{"compound": "Co2FeMn (331) surface", "space_group": "Fm-3m", "method": "r²SCAN", "surface energy [J/m²]": 2.75}
{"compound": "NpGa3", "space_group": "Pm-3m", "lab value": "ordered moment 1.56 μB (polycrystal, for Np, 237Np Mössbauer hyperfine field)", "method": "r²SCAN", "maximum magnetic moment on an individual atom [Bohr magnetons]": 3.49, "saturation magnetization [T]": 0.00, "magnitude of the spin polarization at the Fermi level [%]": 0.00, "energy gain of the FM state over the most stable alternative spin configuration [meV per magnetic atom]": -41}
{"compound": "Ga2Fe3Tc4", "space_group": "P-1", "method": "r²SCAN", "maximum magnetic moment on an individual atom [Bohr magnetons]": 2.75, "saturation magnetization [T]": 0.00, "magnitude of the spin polarization at the Fermi level [%]": 0.00, "energy gain of the FM state over the most stable alternative spin configuration [meV per magnetic atom]": -4}
{"compound": "ScCoTe (110) surface", "space_group": "F-43m", "method": "HSE06, as a correction to r2SCAN+rVV10", "HSE06 depth of the valence band maximum below the vacuum level [eV]": 3.61, "depth of the HSE06 conduction band minimum below the vacuum level [eV]": 2.31}
{"compound": "spiroffite-type Co2Te3O8", "system": "interstitial O", "method": "GGA-PBEsol", "remark": "may include the filling of a band", "binding energy (BE) of one additional O atom [eV]": 0.65}
{"compound": "NbRhSi", "space_group": "Pnma", "system": "(012) surface", "method": "r2SCAN+rVV10", "surface energy [J/m²]": 2.96}
{"compound": "PbLa3I3", "space_group": "I4132", "method": "r²SCAN", "calculated bandgap energy [eV]": 0.00}
{"compound": "BiAu2Ca2 (010) surface", "space_group": "Cmmm", "method": "r2SCAN+rVV10", "WF [eV]": 4.30}
{"compound": "Ag2Sr5O8", "space_group": "I4/mmm", "method": "r²SCAN", "formation enthalpy [eV atom⁻¹]": -2.13}
{"compound": "BaYCuTe3", "space_group": "Cmcm", "system": "(011) surface", "method": "r²SCAN", "surface energy [J/m²]": 0.37}
{"compound": "LiKSe", "space_group": "P4/nmm", "method": "HSE", "calculated minimum direct band gap [eV]": 3.64}
{"compound": "Cd2HgY3Cs3Se9", "space_group": "Cmcm", "method": "r2SCAN+rVV10", "magnetic moment [μB per atom]": 0.00}
{"compound": "L12 Ir3Ti", "space_group": "Pm-3m", "method": "r2SCAN, from the Fermi surface", "average plasma frequency [eV]": 5.88}
{"compound": "CdCN2 (cadmium carbodiimide)", "space_group": "R-3m", "method": "HSE06+D3", "calculated bandgap energy [eV]": 3.68}
{"compound": "HfZrO4 (hafnium zirconate)", "space_group": "Cmmm", "method": "r²SCAN", "magnetic moment [μB per atom]": 0.00}
{"compound": "InAlSe2", "space_group": "I4/mcm", "system": "neutral In vacancy, In-rich", "method": "r²SCAN", "ΔE_f [eV]": 1.18}